Simulation summary

tetragonal NaGaSeTe [P4/mmm, no. 123] | DFT-PBE | formation energy per atom: -0.35 eV atom⁻¹
rhombohedral GaScO3 [R-3, no. 148], -1.5% uniaxial strain along [11-20] | DFT (LDA) | theoretical band-gap energy: 4.17 eV
zinc-blende GaAs [F-43m] | GFN1-xTB (tight binding) | transverse sound velocity v_t of the polycrystalline aggregate: 2.443 km s⁻¹ | elastic Debye temperature θ_D: 280.5 K [experimental value: transverse speed of sound 3.35 km/s (300 K), Debye temperature 360 K (effective value at 300 K)]
rhombohedral GdGa2AlO6 [R3, no. 146], +1.5% uniaxial strain along [0001] | DFT-PBEsol | mean lateral strain ε_lat: -0.293 %
cubic Co [Fm-3m, no. 225] | DFT-PBE | mean atomic volume: 10.9 Å³/atom [experimental value: volume 11.13 Å³/atom (291 K, diffraction)]
orthorhombic Pd2Au2In3Sn [Amm2, no. 38], +2.4% uniaxial strain along [001], other dimensions held | DFT (LDA) | ⟨d_NN⟩: 2.782 Å | minimum first-shell coordination distance d_min of In: 2.758 Å | longest In bond length in the first coordination shell: 3.107 Å
orthorhombic LuV10Mn2 [Cmcm, no. 63] | DFT-PBE | magnetic moment: 0.00 μB/atom
Gd2YO2 [I4/mmm] | MACE-MPA-0 (machine-learned potential) | formation energy per atom: -2.24 eV atom⁻¹
trigonal ordered ZnS0.5Se0.5 [P3m1, no. 156] | DFT-PBE | incompressibility: 63 GPa
Zr3SiO8 [P2/m] | PBE0@PBE | theoretical E_g^dir: 5.372 eV
trigonal In2Ga3AlAs6 [P3m1, no. 156] | DFT-PBEsol (remark: doubtful: the gap is so narrow that the bands may be crossed or inverted) | theoretical E_g^dir: 0.025 eV
monoclinic SiO2 [C2, no. 5], +0.75% biaxial strain in the (001) plane | DFT-PBE | theoretical E_g^dir: 5.582 eV [experimental value: unstrained SiO2 (P42/mnm): optical gap 8.75 eV (single crystal, 290 K, optical absorption threshold)]